formula  space group  system  method  remark  result  measured
WMo2C3  P-6m2  (11-20) surface, 4.3 Å film  r2SCAN+SOC  -  computed bandgap energy 0.0 eV  -
ZnInAlO4  Imma  -  MACE-MPA-0 (machine-learned potential)  -  Debye characteristic temperature from elastic data 535.3 K  -
CdZnSSe  P3m1  (11-20) surface, 8.2 Å film  HSE06  -  E_vac − E_VBM 6.5 eV  -
LaTh3Zn2(1 1 0) surface  Fmm2  9.7 Å slab  PBEsol  -  work function Φ 3.4 eV  -
Fe3CoNi2  C2/m  -  r2SCAN  -  computed bandgap energy 0.0 eV  -
ZnFe7  P4/mmm  middle pair  PET-OMat-S (machine-learned potential)  -  defect–defect interaction energy (negative if attractive) -0.091 eV  -
TiMo4  I4/m  -  LDA  -  computed bandgap energy 0.0 eV  -
Zn2PBr  P3m1  2D form, 2 layers thick  r2SCAN+D3(BJ)  -  cleavage energy E_cl 0.3 J m⁻²  -
VMnAlB2(0 1 0) surface  Amm2  5.8 Å slab  PBEsol  doubtful  surface energy σ 3.4 J m⁻²  -
iron monoaluminide(1 1 0) surface  Pm-3m  8.0 Å slab  MEAM (force field)  -  surface energy σ 1.7 J m⁻²  -
Nb2RuPt  P4/mmm  -  LDA  -  electronic density of states near the Fermi level (within about 0.2 eV) 0.764 states/eV per atom; Fermi velocity averaged over the Fermi surface 4.522 10⁵ m/s  -
TaNbN2  C2  -  LDA  doubtful  harmonic mean of the directional hole effective masses 0.772 m_0  -
B4N3As  P3m1  point defect C(N) (site 2 of 3), C doping level: 8.33%  PBEsol  -  lattice parameter a 2.736 Å; lattice constant c 9.380 Å; average distance from the dopant site to its 4 nearest neighbors 1.617 Å; relative variation of the volume per atom 1.989 %  -
In3AlO6  R3  -  r2SCAN  -  calculated density 6.711 g cm⁻³; average nearest-neighbor distance 1.994 Å; lattice parameter a 5.334 Å; lattice constant c 14.08 Å; In–neighbour distance averaged over the 6 closest atoms 2.195 Å  -
HfZr4TiN6  Cm  -  optB88-vdW  -  electronic density of states near the Fermi level (within about 0.4 eV) 0.311 states/eV per atom  -
GeSi2C2Sn  P3m1  (11-20) surface, 3.5 Å film  PBE  -  surface energy σ 0.6 J m⁻²  -
Zr3Ti2Si3  P63/mcm  Nb substituting for Zr, 1 in 12  PBE  -  lattice parameter a 7.791 Å; lattice constant c 5.316 Å; average distance from the dopant site to its 15 nearest neighbors 3.103 Å; relative variation of the volume per atom -0.917 %  -
HfTa2NbC4  Cmmm  point defect Zr(Ta), Zr doping level: 25%  MS2  -  electronic density of states near the Fermi level (within about 0.4 eV) 0.285 states/eV per atom  -
PtAu3(0 1 0) surface  C2/m  4.3 Å slab  RPBE  -  work function Φ 4.6 eV  -
CeB2C2  P4/mbm  -  LAK  -  maximum local spin moment 0.947 Bohr magnetons  ordered moment 1.5 μB (for Ce, 4.7 K, neutron powder diffraction)
stishovite (SiO2)  P42/mnm  (100) surface, 8.5 Å film  PBEsol  -  E_vac − E_VBM 8.6 eV  SiO2 (amorphous): ionisation energy 9.4 eV
LiPd2Sn(1 1 0) surface  Fm-3m  9.0 Å slab  RPBE  -  computed bandgap energy 0.0 eV  -
ZnSnCTe  R3m  -  PBEsol  -  formation enthalpy 0.4 eV/atom  -
NbTiO4(1 0 0) surface  Cmmm  10.0 Å slab  PBE  -  average nearest-neighbor distance 1.932 Å; distance between the top and bottom atomic planes of the slab 9.184 Å; minimum nearest-neighbour distance 1.829 Å  -